Formula  Space group  Case  experiment  Method  Result
Sc2Ir3Si5  C2/c  -  -  DFT-r2SCAN  crystallographic density Dx 8.57 g/cm^3; E_hull (compound itself excluded from the hull) 21 meV atom⁻¹; cohesive energy 6.20 eV per atom; electronic density of states at the Fermi level N(EF) 0.27 per eV per atom
VCrPtGa  F-43m  -  -  DFT-r2SCAN  atomic volume 14.1 A^3/atom
InVF3  R-3  -  -  DFT-r2SCAN  highest magnetic moment on any atom 2.21 Bohr magnetons; magnetisation μ0M 0.00 T; energy of the lowest non-ferromagnetic order relative to the ferromagnetic state -84 meV per magnetic atom
K2NiCoF6  P4/mmm  -  -  r2SCAN+U  maximum spin polarization of the current over all directions 0.0 %; max. AM spin splitting 0.00 eV; mean altermagnetic band splitting 0.000 eV
LiCoAsO4  Pnma  -  -  r2SCAN+U  atomic volume 10.9 A^3/atom
CrVP2S6  C2  element: Cr  -  PBEsol+U+V (U and V by linear response)  maximum local magnetic moment (PBEsol+U+V) 3.49 Bohr magnetons
Ca2TiO4(120)  Pnma  -  -  DFT-r2SCAN  E_surf 1.12 J m⁻²
K2ZnCl2F2  I4/mmm  -  -  DFT-r2SCAN  atomic volume 19.6 A^3/atom
CoMnO3  R-3  -  -  r2SCAN+rVV10  calculated minimum direct energy gap 0.63 eV
T-YTaO4  I41/a  -  YTaO4 (phase not stated): density = 7.5 g/cm³ (Nb-activated phosphor)  DFT-r2SCAN  crystallographic density Dx 7.49 g/cm^3; E_hull (compound itself excluded from the hull) 15 meV atom⁻¹; cohesive energy 7.45 eV per atom
NaBaAs  P63/mmc  -  -  DFT-HSE06  total magnetic moment per atom 0.00 Bohr magnetons per atom
NaNpO2(CO3)  Pmn21  -  formation enthalpy = -1886 kJ/mol (298.15 K, solution calorimetry in 1.00 M HCl)  DFT-r2SCAN  E_f -2.46 eV per atom